Calculated properties

Compound  Space group  System  Theory  Computed E_g^dir [eV]  experiment
BiOBr  Pnma, orthorhombic  +0.75% isotropic strain within the (001) plane  HSEsol  3.760  unstrained BiOBr (P4/nmm): smallest direct gap 3.0 eV (293 K, optical absorption)
W2Mo2Se3Te5  P3m1  -0.8% biaxial strain in the (0001) plane  rev-vdW-DF2  0.338  -
ScGe₂SbTe₅  P3m1, trigonal  -  DFT (LDA)  0.448  -
K5F3Cl2  R-3m  at 3 GPa  DFT-PBEsol  5.139  -
PbZrBa₂O₆  P4/mmm, tetragonal  -  DFT-r2SCAN  1.284  -
B2 RbBr  -  -  DFT-HSE06  5.450  RbBr (Fm-3m): band gap 7.2 eV
YNa₃Br₆  Fm3̄m, cubic  at p = 4 GPa  PBE0@PBE  4.950  -
LiOH  P4/nmm, tetragonal  -2.4% [110] uniaxial strain, lateral dimensions fixed  PBE0@PBE  6.982  -
tetragonal TiPbO₃  -  +1.5% axial strain in the [110] direction  PBEsol0  4.596  -
Mg4Zn3O7  R3m  +1% biaxial strain in the (0001) plane  DFT-PBEsol  2.246  -
cubic KCdF3  Pm-3m  -  GW (G0W0 from PBE)  8.018  -
Sb₂AsPO₁₀  C2, monoclinic  -2.25% [001] uniaxial strain, lateral dimensions fixed  HSE06@PBE  4.053  -
CdH2O2  P-3m1  +4.5% uniaxial strain along [11-20], other dimensions held  DFT (LDA)  1.813  -
ZnCd₃Te₂Se₂  Amm2, orthorhombic  -3.6% axial strain in the [001] direction  vdW-DF-cx  0.624  -
strontiofluorite (SrF₂)  -  +0.8% isotropic strain within the (110) plane  HSE06@PBE  9.118  -
α-Ga2O3  R-3c  -  DFT-HSE06  4.313  smallest direct gap 5.3 eV (α (corundum))
GaBP₂  P6̄m2, hexagonal  -  DFT-r2SCAN  0.458  -
ordered In₀.₅Al₀.₅Sb  P3m1, trigonal  -  DFT (LDA)  0.321  -
t-ZrO₂  -  -  GW (G0W0 from LDA)  5.883  ZrO2 (tetragonal, P42/nmc): smallest direct gap 5.87 eV (film, nanostructure, 5 nm layers in Al2O3 nanolaminate, Al2O3 absorption subtracted, optical transmission and reflection)
ordered Cs₀.₅K₀.₅Br  P3̄m1, trigonal  -0.75% isotropic strain within the (0001) plane  GW (G0W0 from PBE)  6.634  -
ordered Ge₀.₂₅Si₀.₇₅O₂  C2, monoclinic  -  DFT (LDA)  4.750  -
Al₂YLaO₆  R32, rhombohedral  -  HSE06@PBE  6.721  -
MoHfSrO₆  F4̄3m, cubic  -  PBE0@PBE  3.779  -
cubic perovskite ZrBaO₃  -  +1.6% [111] uniaxial strain, lateral dimensions fixed  HSEsol  4.839  unstrained ZrBaO3 (cubic perovskite, Pm-3m): smallest direct gap 5.3 eV (Gamma-Gamma)